Calculated properties

With LDA, we obtain for gallium phosphide (P63mc, No. 186) (P = 10 GPa) (remark: without LO-TO splitting) a highest-frequency Γ mode without LO–TO splitting of 421 1/cm. Experiment gives GaP (zincblende, F-43m) at ambient pressure a highest zone-centre phonon of 365 cm⁻¹ (quoted experimental phonon frequency).
With Tersoff (force field), we obtain for 4H-germanium (P63/mmc, No. 194) (biaxially strained by +0.75% in the (10-10) plane) (remark: without LO-TO splitting) a highest-frequency Γ mode without LO–TO splitting of 328 1/cm. When unstrained Ge (diamond, Fd-3m) is measured, the highest zone-centre phonon is 300.6 cm⁻¹ (Raman).
Calculations on Au2PdIn (P4/mmm, No. 123) with PBEsol (remark: without LO-TO splitting) yield a highest-frequency Γ mode without LO–TO splitting of 165 1/cm.
Calculations on 1T-HfS2 (P-3m1) (-3% biaxial strain in the (0001) plane) with PBE+D3(BJ) (remark: without LO-TO splitting) yield a highest-frequency Γ mode without LO–TO splitting of 350 1/cm. Experiment gives unstrained HfS2 (1T, P-3m1) a highest zone-centre phonon of 340.2 cm⁻¹ (300 K, Raman scattering).